WC predicts that a (100) slab of IrTe2 (thickness ~10 Å, Se replacing the outermost Te atoms) has an electron work function of 5.17 eV.
DFT (LDA) predicts that a (100) film of Cu2Sb (about 8 Å thick) has an electron work function of 4.97 eV.
DFT-PBE gives the (100) surface of WP2 (C2/m) (7.4 Å film) an electron work function of 4.87 eV.
DFT-PBE predicts that the Fe2PtPd (110) surface (Pmmm) (thickness t = 8.7 Å) has an electron work function of 4.63 eV.
DFT-PBEsol predicts that the PtPdGe2 (010) surface (P2_1/m) (thickness t = 5.5 Å) has an electron work function of 4.64 eV.
DFT (LDA) predicts that the Mg2NiZnSn2 (11-20) surface (R3m) (thickness t = 6.5 Å) has an electron work function of 4.02 eV.
DFT-PBE predicts that the AlB2-type ScB2 (11-20) surface (P6/mmm) (thickness t = 10.9 Å) has an electron work function of 3.69 eV. In experiments on the (11-20) surface of ScB2 (P6/mmm), the work function is 5 eV (single crystal, (11-20) face, synchrotron X-ray photoemission).
DFT (r2SCAN) gives the Ni2TlS2 (101) surface (I4/mmm) (thickness t = 7.1 Å) an electron work function of 4.86 eV.
DFT-PBE predicts that a (111) slab of Co (thickness ~8 Å, Ni replacing the outermost Co atoms) has an electron work function of 4.88 eV.
DFT (r2SCAN) gives the FeCoNi2 (110) surface (Pmmm) (thickness t = 6.0 Å) an electron work function of 4.98 eV.
DFT-PBE gives the (010) surface of BaPSe3 (P21/c) (4.1 Å film) an electron work function of 4.32 eV.
DFT (LDA) predicts that the V3B2 (100) surface (P4/mbm) (thickness t = 8.6 Å) has an electron work function of 4.47 eV.
DFT-PBEsol gives the NbCrC (100) surface (P4/nmm) (thickness t = 6.2 Å) an electron work function of 3.95 eV.
optB88-vdW predicts that the Ni2GeSi (100) surface (Pmn2_1) (thickness t = 5.1 Å) has an electron work function of 4.50 eV.
DFT-PBE gives the (10-10) surface of hcp Au (P63/mmc) (15.1 Å film) an electron work function of 5.20 eV. When Au (Fm-3m) is measured, the work function is 5.1 eV (photoelectric).
DFT-PBE gives the (110) surface of MoCoSi (F-43m) (3.9 Å film) an electron work function of 4.59 eV.
DFT (r2SCAN) predicts that the ZrPtGe2 (100) surface (Pmn2_1) (thickness t = 6.2 Å) has an electron work function of 4.43 eV.
r2SCAN+rVV10 gives an isolated sheet of ZrMoSe2Te2 (Pm) (2-layer stack) an electron work function of 5.02 eV.
rev-vdW-DF2 gives an isolated sheet of Ge2BiSb3Te8 (Pm) (2-layer stack) (remark: doubtful) an electron work function of 5.35 eV.
DFT-PBE predicts that the δ′-Ti2N (001) surface (thickness t = 11.0 Å) has an electron work function of 3.52 eV.
DFT (r2SCAN) gives the Ti3CN2 (10-10) surface (P-3m1) (thickness t = 10.5 Å) an electron work function of 3.93 eV.
DFT-PBE gives the (100) surface of NiAgIn4 (I422) (10.2 Å film) an electron work function of 3.83 eV.
DFT-PBE predicts that the θ-TaN (11-20) surface (P-6m2) (thickness t = 10.3 Å) has an electron work function of 4.43 eV. When TaN (phase not stated) is measured, the work function is 4.3 eV (film, approximate, gate metal).
DFT (r2SCAN) predicts that the (010) surface of RhCo (Amm2) (7.4 Å film) (remark: doubtful) has an electron work function of 4.61 eV.